Compound; Symmetry; System; lab value; Method; Remark; Result
Ga3As2Sb; P3m1; -; -; SCAN; -; formation energy per atom -0.28 eV per atom
ordered AgAlS0.5Te1.5; C2; -; -; TASK; -; electron effective mass 0.22 m0
CeHI2; P63/mmc; -; -; HSE06+D3(BJ); -; net magnetic moment μ 0.25 μB/atom
rhombohedral bismuth; R-3m; uniaxial strain ∥ [1-100]: +3%, transverse dimensions constant; -; BEEF-vdW; -; min. optical phonon freq. at Γ (imag. as negative) 76.54 1/cm
AgAlTeSe; I212121; -; -; DFT-PBEsol; -; electron effective mass 0.11 m0
La2Mn2O3Se2; I4/mmm; -; ordered moment 4.5 μB (tetragonal layered, for Mn, neutron powder diffraction); M06-2X; -; "theoretical min. direct gap 6.108 eV; maximum local spin moment 4.563 Bohr magnetons"
Rh4Ni; I4/m; -; -; DFT-HSE06; -; bulk modulus 275 GPa
ordered WSe1.25Te0.75; P3m1; +2% [1-100] uniaxial strain; -; r2SCAN+rVV10; -; mean transverse normal strain -0.360 %
In8PAs3Sb4; R3m; -; -; DFT-PBEsol; without LO-TO splitting; highest phonon wavenumber at q = 0 (without LO–TO splitting) 293 1/cm
4H-tin disulfide; P63mc; at p = 4.5 GPa; -; r2SCAN+D3(BJ); -; volume strain εV -9.797 %
RuCoAl; Cmcm; -1.6% biaxial strain in the (001) plane; -; PBEsol+SOC; -; "N(E) within ~0.2 eV of EF 1.028 states/eV per atom; maximum local spin moment 1.514 Bohr magnetons; maximum absolute local orbital moment 0.081 Bohr magnetons"
TiAlN2; I41/amd; -; -; DFT-HSE06; -; theoretical bandgap energy 0.00 eV
CaSnN2; I-42d; -; CaSnN2 (R-3m): band gap 2.3 eV (UV-vis diffuse reflectance); r2SCAN+D3(BJ)-ATM; -; theoretical min. direct gap 1.725 eV
Co2AlSi2; P-3m1; biaxial ε∥ = +2%, (0001) plane; -; DFT (LDA); -; volume 12.2 Å^3/atom
AuAsO2; P21/m; biaxial ε∥ = -1.6%, (001) plane; -; DFT-r2SCAN; doubtful: this method may have relaxed the cell to another structure than the given one; "min. optical phonon freq. at Γ (imag. as negative) 63.27 1/cm; average ε∞ 6.328"
Ni5Cd; P4/mmm; -; -; MS2; -; "N(E) within ~0.2 eV of EF 0.808 states/eV per atom; spin polarization around the Fermi energy -57.87 %; maximum local spin moment 0.788 Bohr magnetons"